Formula & Space group & System & Method & Remark & Result & experiment \\
\hline
triclinic MgSO3·5H2O & P1, No. 1 & no spin & r²SCAN+rVV10 & - & formation energy -1.31 eV per atom & - \\
monoclinic Rb2CuInCl6 & Cc, No. 9 & no spin & HSEsol & - & calculated minimum direct band gap 2.58 eV; calculated density 3.56 g/cc & - \\
tetragonal MnNi2Pt & I4/mmm, No. 139 & - & r²SCAN & - & maximum on-site magnetic moment 3.75 μ_B; spontaneous magnetization 1.29 T; magnitude of the spin polarization at the Fermi level 53 %; lowest energy among non-FM spin configurations, referenced to FM 32.8 meV per magnetic atom & - \\
cubic cerium hexaboride & Pm-3m, No. 221 & - & PBE & - & calculated electronic band gap 0.00 eV & - \\
tetragonal YRhSi & P4/nmm, No. 129 & - & r²SCAN & - & maximum on-site magnetic moment 0.10 μ_B; spontaneous magnetization 0.06 T; magnitude of the spin polarization at the Fermi level 26 %; lowest energy among non-FM spin configurations, referenced to FM 17 meV per magnetic atom & - \\
monoclinic tungsten(IV) oxydichloride & C2/c, No. 15 & - & r²SCAN+U & - & formation energy -1.36 eV per atom & WOCl2 (phase not stated): formation enthalpy -648 kJ/mol, or -1.68 eV/atom (298 K) \\
rhombohedral Cs3GdHg3O6 & R-3m, No. 166 & - & PBE & - & calculated density 5.29 g/cc; energy above the convex hull of competing phases 19 meV atom⁻¹; cohesive energy 3.26 eV per atom & - \\
rhombohedral sodium yttrium chloride & R-3, No. 148 & - & PBE & - & bulk modulus B 15 GPa & - \\
hexagonal YAuGe & P63mc, No. 186 & - & r²SCAN & - & formation energy -0.85 eV per atom & - \\
tetragonal AcPdGe3 & I4mm, No. 107 & - & r²SCAN & - & calculated density 8.65 g/cc; cohesive energy 4.55 eV per atom; total DOS at the Fermi energy 0.224 per eV per atom & - \\
orthorhombic BaDy2NiO5 & Immm, No. 71 & - & PBE & 4f moments left out & net spin moment 0.00 μB/atom & - \\
rhombohedral bismuth orthoborate & R3m, No. 160 & - & HSE06 & - & calculated minimum direct band gap 4.76 eV & - \\
CsCl-type indium(III) nitride & - & - & r²SCAN & - & cell volume per atom 12.6 Å3/atom & InN (P63mc): volume 15.39 Å³/atom (diffraction) \\
monoclinic manganese diphosphide & C2/m, No. 12 & - & r²SCAN & - & maximum on-site magnetic moment 1.22 μ_B; spontaneous magnetization 0.00 T; magnitude of the spin polarization at the Fermi level 0.0 %; lowest energy among non-FM spin configurations, referenced to FM -82.3 meV per magnetic atom & - \\
tetragonal HfIr2Pt & P4/mmm, No. 123 & - & PBE & - & formation energy -0.86 eV per atom & - \\
orthorhombic yttrium oxyborate & Cmc21, No. 36 & - & PBE0 & - & calculated electronic band gap 6.89 eV & - \\
orthorhombic Sm3O4I & Cmcm, No. 63 & - & PBE & 4f moments left out & net spin moment 0.00 μB/atom & - \\
trigonal ordered Ba0.5Sr0.5HgO2 & P-3m1, No. 164 & - & G0W0 with spin-orbit coupling & - & calculated electronic band gap 4.57 eV & - \\
tetragonal LiTmF4 & P4/nbm, No. 125 & - & r²SCAN & 4f moments left out & net spin moment 0.00 μB/atom & - \\
cubic double perovskite lead scandium tantalum oxide & - & - & HSE06 & - & cell volume per atom 13.4 Å3/atom & - \\
tetragonal Ti4PtCd & P4/mmm, No. 123 & - & PBE & - & net spin moment 0.00 μB/atom & - \\
tetragonal MgMn3As2 & P4/nmm, No. 129 & - & r²SCAN & - & maximum on-site magnetic moment 3.99 μ_B; spontaneous magnetization 0.00 T; magnitude of the spin polarization at the Fermi level 0.0 %; lowest energy among non-FM spin configurations, referenced to FM -110 meV per magnetic atom & - \\
tetragonal germanium(IV) sulfide & P42/nmc, No. 137 & - & rev-vdW-DF2 & - & net spin moment 0.00 μB/atom & - \\
rhombohedral calcium titanium oxide & R-3, No. 148 & - & HSE06 & - & calculated minimum direct band gap 5.43 eV & CaTiO3 (orthorhombic perovskite, Pnma): smallest direct gap 3.5 eV (Gamma-Gamma, approximate) \\